tetragonal CaAg5Si in P4/mmm by DFT (PBEsol) => heat of formation 0.00 eV per atom
tetragonal Zn4RhCu in I4/mmm by hybrid DFT (HSE06) => heat of formation -0.29 eV per atom
Ca2Au3Ga in Pmm2, on the lattice of Ba2Au3Ga by DFT (PBEsol) => softest optical mode frequency at q = 0 (negative if unstable) 17.38 cm^-1
InGa2AlSb4 in C2/m by hybrid DFT (HSE06) => heat of formation 0.05 eV per atom
tetragonal ScRhPtSn in I-4m2 by DFT (PBEsol) => C13 147.8 GPa, C33 250.7 GPa, C44 71.43 GPa, unscreened plasma energy averaged over polarisation directions 2.648 eV, in-plane Drude plasma frequency 2.022 eV, Drude ħω_p (c-axis component) 3.587 eV
tetragonal BeZnS2 in P-4m2, +3% [001] uniaxial strain, lateral dimensions fixed by PET-OMat-S (machine-learned potential) => strain energy Es 5.842 meV atom⁻¹, uniaxial stress σ (positive in tension) 3.601 GPa
hexagonal TiSi2C3 in P63mc, under uniaxial strain of +1% in the [0001] direction by DFT (r2SCAN) => strain energy Es 1.397 meV atom⁻¹, uniaxial stress σ (positive in tension) 4.079 GPa
trigonal LaZr3Al8 in P3m1 by DFT (PBEsol) => density of states within about 0.4 eV of the Fermi energy 0.437 states/eV per atom, G_Hill 74.76 GPa, Hill-averaged Young's modulus 179.5 GPa, C11 212.2 GPa, C12 50.28 GPa, C13 55.80 GPa
TaRh in Pmma, on the lattice of MoRh by HISS (remark: doubtful: differences from other cells or methods may come from unequal k-meshes, smearings or other settings) => softest optical mode frequency at q = 0 (negative if unstable) 30.84 cm^-1
orthorhombic Mg3Cd2ZnO6 in Amm2 by r2SCAN+rVV10 => computed minimum direct band gap 1.940 eV
rhombohedral MgBiO3 in R-3, (10-10) biaxial strain, ε = +1% by DFT (r2SCAN) => average volume per atom 13.6 Å³ per atom
tetragonal ordered In0.4Ga0.2Al0.4Sb in I-4m2 by TPSSh => computed band gap 0.91 eV
K2GaF5 in P4/mmm by PET-MAD-S 1.6 (machine-learned potential) => heat of formation -3.06 eV per atom
hexagonal Nb2Cu3Ag in P-6m2 by hybrid DFT (HSE06) => average volume per atom 14.5 Å³ per atom
Sc6Zn2HgAl3 in Cmmm by r2SCAN+SOC => average volume per atom 19.4 Å³ per atom
tetragonal LaZnAl2Si in I4mm by r2SCAN+SOC => average volume per atom 19.4 Å³ per atom
Ca3LaFe4C4 in I4mm, -1.5% biaxial strain in the (100) plane by r2SCAN+SOC => density of states within about 0.4 eV of the Fermi energy 0.730 states/eV per atom, strain energy Es 4.318 meV atom⁻¹, ⟨σ∥⟩ (tension positive) -2.866 GPa
cubic MgRh2Si in Fm-3m by DFT (r2SCAN) => average volume per atom 13.2 Å³ per atom
tetragonal La2PtGa in P4/mmm by PET-OMat-S (machine-learned potential) => softest optical mode frequency at q = 0 (negative if unstable) 57.85 cm^-1
monoclinic LiVF6 in C2/m by DFT (r2SCAN) (remark: doubtful: two programs disagree under PBEsol) => cell parameter a 8.963 angstrom, unit-cell edge length c 5.159 angstrom
CuNiZn2 in P4/mmm by r2SCAN+rVV10 => density of states within about 0.2 eV of the Fermi energy 0.382 states/eV per atom, Fermi velocity averaged over the Fermi surface 6.984 10⁵ m/s
A15 Nb3Sb, (110) biaxial strain, ε = +1.2% by DFT (r2SCAN) => electron-phonon mass enhancement parameter λ 0.367, conduction-electron mean free path at 300 K 4.860 nm; vs experiment: unstrained Nb3Sb (A-15, Pm-3n): electron–phonon coupling constant = 0.3 (average over Fermi surface, heat capacity)
AgCNS in Pnnm, -0.75% biaxial strain in the (001) plane by MACE-MPA-0 (machine-learned potential) (remark: without LO-TO splitting) => maximum zone-center phonon frequency (no LO-TO splitting) 2145 cm^-1; vs experiment: unstrained AgCNS (C2/c): highest zone-centre phonon = 2150 cm⁻¹ (powder, Raman)
anatase-type TaNO by r2SCAN+rVV10 => average volume per atom 13.0 Å³ per atom; vs experiment: TaNO (P21/c): volume = 10.76 Å³/atom (diffraction)
CaMgGe in P4/nmm by hybrid DFT (HSE06) => C33 89.69 GPa, C44 39.38 GPa, Poisson's ratio (Voigt–Reuss–Hill average) 0.186, longitudinal acoustic velocity (polycrystalline average) 5.603 km s⁻¹, transverse acoustic velocity vT in polycrystalline form 3.480 km s⁻¹, Debye characteristic temperature from elastic data 397.0 K
rhombohedral MnHfH6 in R-3m by DFT (r2SCAN) => softest optical mode frequency at q = 0 (negative if unstable) 58.48 cm^-1
tetragonal AlB2N3 in I-4m2, (110) biaxial strain, ε = +2.25% by HSE06+BSE => lowest direct exciton binding energy 0.313 eV, BSE refractive index at 589 nm 2.194
Au4InSn3 in Pmm2 by DFT (LDA) => heat of formation -0.15 eV per atom
LT-zirconium molybdate, (001) biaxial strain, ε = +0.8% by DFT (r2SCAN) => average volume per atom 18.3 Å³ per atom; vs experiment: unstrained ZrMo2O8 (Pmn21): volume = 17.87 Å³/atom (diffraction)
monoclinic Hg2Pd3 in C2/m by DFT (PBEsol) (remark: without LO-TO splitting) => maximum zone-center phonon frequency (no LO-TO splitting) 174 cm^-1
CoO2 in R-3m by r2SCAN+D3(BJ) => computed band gap 0.00 eV
orthorhombic TiO3 in Cmcm by HSEsol+SOC => computed minimum direct band gap 3.882 eV